First-principles data

Calculations on monoclinic La6GeTe3S2 (C2/m, No. 12) with HSE06 yield a density of electronic states g(E) within roughly 0.4 eV on either side of the Fermi level of 0.365 states/eV per atom. When In2O3 (R-3c) is measured, the volume is 12.61 Å³/atom (diffraction). Calculations on In2O3 (Pbcn) with GGA-PBEsol yield a V/N of 12.4 A^3/atom. With PBEsol+SOC, we obtain for Mg6RuS6O2 (I4/mmm) a calculated energy band gap of 0.21 eV. With HSE06, we obtain for cubic PuGe3 (Pm-3m, No. 221) (remark: not the ground state) a V/N of 19.4 A^3/atom.